{"formula": "CoRh", "sg": "Pnma", "xc": "r²SCAN+rVV10", "average volume per atom [Å3/atom]": 12.5}
{"formula": "HgBe4SeTe4", "sg": "Cm", "case": "at 4.5 GPa", "xc": "HSE", "calculated minimum direct energy gap [eV]": 1.520}
{"formula": "CaZrSiGeO7", "sg": "P1", "case": "ε_biax = -2.4% in the (001) plane", "xc": "HSE06+BSE", "binding energy Eb of the lowest-energy direct exciton [eV]": 0.983, "energy of the lowest optically active exciton [eV]": 5.578, "real part of the complex refractive index at 589 nm with excitonic effects": 1.919}
{"formula": "Y3AgPd2Si2Ge", "sg": "Amm2", "case": "+1% [100] uniaxial strain", "xc": "BLYP", "electronic DOS in a window of about ±0.2 eV centered on the Fermi energy [states/eV per atom]": 0.576}
{"formula": "Ba2RuBiO6", "sg": "Fm-3m", "xc": "PBEsol+DMFT", "remark": "not the ground state", "maximum long-time d-shell magnetic moment in the paramagnetic phase [μB]": 2.472, "max. d-shell μ_inst [μB]": 2.775}
{"formula": "NiMo5Ir2", "sg": "P-4m2", "xc": "SevenNet-l3i5 (machine-learned potential)", "formation energy from the elements [eV atom⁻¹]": -0.10}
{"formula": "BaGaBO4", "sg": "Pnma", "xc": "PBEsol+D3(BJ)", "calculated minimum direct energy gap [eV]": 3.685}
{"formula": "tetragonal BiFeO3", "measured": "BiFeO3 (rhombohedrally distorted perovskite, R3c): ordered moment = 4.11 μB (single crystal, for Fe)", "xc": "MN15-L", "maximum local spin moment [μB]": 4.129}
{"formula": "rock-salt HfN", "sg": "Fm-3m", "measured": "shear modulus = 202 GPa (cubic), Young's modulus = 498 GPa (rock salt, orientation average from single-crystal elastic constants), Poisson's ratio = 0.25 (cubic)", "xc": "SOGGA11", "electronic DOS in a window of about ±0.2 eV centered on the Fermi energy [states/eV per atom]": 0.299, "mean carrier speed at the Fermi energy [10⁵ m/s]": 10.93, "G_VRH [GPa]": 189.1, "Young's modulus (Voigt–Reuss–Hill average) [GPa]": 463.9, "isotropic Poisson ratio (VRH)": 0.227, "longitudinal wave velocity of the polycrystalline aggregate [km s⁻¹]": 6.220}
{"formula": "CsTlCd2Sb2", "sg": "P-3m1", "xc": "N12-SX", "calculated E_gap [eV]": 0.00}
{"formula": "CrCo7", "sg": "P4/mmm", "case": "ε_biax = -1.5% in the (001) plane", "xc": "PBEsol+DMFT", "maximum long-time d-shell magnetic moment in the paramagnetic phase [μB]": 0.851, "max. d-shell μ_inst [μB]": 2.093, "mass enhancement m*/m": 1.840}
{"formula": "Ni2Ge", "sg": "P-62m", "xc": "rev-vdW-DF2", "electronic DOS in a window of about ±0.2 eV centered on the Fermi energy [states/eV per atom]": 0.362}